* ZrGeO4 [I41/a]: PBE0@PBE computed lowest direct bandgap 6.859 eV
* Ti2InB [P63/mmc], on the lattice of Ti2InC: PBEsol ρph(300 K) in the ab plane 14.48 μΩ cm, ρph(300 K) along c 70.05 μΩ cm, electron-phonon coupling constant λ 0.335, electronic mean free path at T = 300 K 6.311 nm
* tetragonal NbMoRhAl [P4mm]: PET-OMat-S (machine-learned potential) lowest zone-centre optic mode frequency (negative when imaginary) 74.93 cm-1
* K3AuO [Pm-3m]: r2SCAN cell volume per atom 28.6 Å³/atom; vs observed: volume 28.78 Å³/atom (diffraction)
* TiIrCoAl [P4mm]: PET-OMat-S (machine-learned potential) shear modulus (VRH average) 76.58 GPa, VRH-averaged elastic modulus E 201.9 GPa, single-crystal elastic constant C11 264.8 GPa, single-crystal elastic constant C12 129.8 GPa, single-crystal elastic constant C13 161.0 GPa, single-crystal elastic constant C33 232.1 GPa
* trigonal TaNbGe [P3m1]: PBEsol resistivity ρ at 300 K 27.7 μΩ cm
* hexagonal TiNb2N3 [P-6m2]: r2SCAN (remark: without LO-TO splitting) highest optical phonon frequency at Γ 624 cm-1
* monoclinic SrMg2Sb2 [C2/m]: PBEsol Debye temperature (elastic) 268.3 K
* GaAl2N3 [I4/mmm], -1.5% biaxial strain in the (100) plane: PBEsol unit-cell edge length c 12.16 angstrom, density ρ 5.409 g/cc, ⟨dNN⟩ 2.005 angstrom, minimum first-shell distance around Ga 2.045 angstrom, largest Ga–ligand distance in the first coordination shell 2.059 angstrom, (100) out-of-plane strain 0.555 %
* smithsonite (ZnCO3) [R-3c]: r2SCAN average electron effective mass 0.69 m0
* B1 NaF, pressurized to 1.5 GPa: HSE06@PBE computed bandgap energy 8.68 eV; vs observed: NaF (Fm-3m) at ambient pressure: band gap 11.0 eV
* zinc blende CdTe [F-43m], +1% (001) biaxial strain: PET-OMat-S (machine-learned potential) E_strained − E_unstrained 0.762 meV per atom, mean in-plane stress (negative in compression) 0.346 GPa